First-principles data

HSE06 hybrid DFT run on O4TiZr (space group Pmma, no. 51) finished: computed minimum vertical band gap = 3.717 eV [experiment: O4TiZr (alloy, Pbcn): band gap 3.65 eV (diffuse reflectance at room temperature)]
r2SCAN meta-GGA run on CuPt-ordered InAlP2 (space group R3m), (11-20) surface, 4.0 Å film finished: ionization potential = 5.99 eV
optB86b-vdW run on Hf (space group Fm-3m), (110) surface, 9.4 Å film finished: work function Φ = 3.48 eV [experiment: Hf (P63/mmc): work function 3.65 eV]
DFT (PBEsol) run on Ga7P4As3 (space group R3), neutral P interstitial, 42-atom cell finished: maximum atomic displacement in the host lattice = 1.012 Å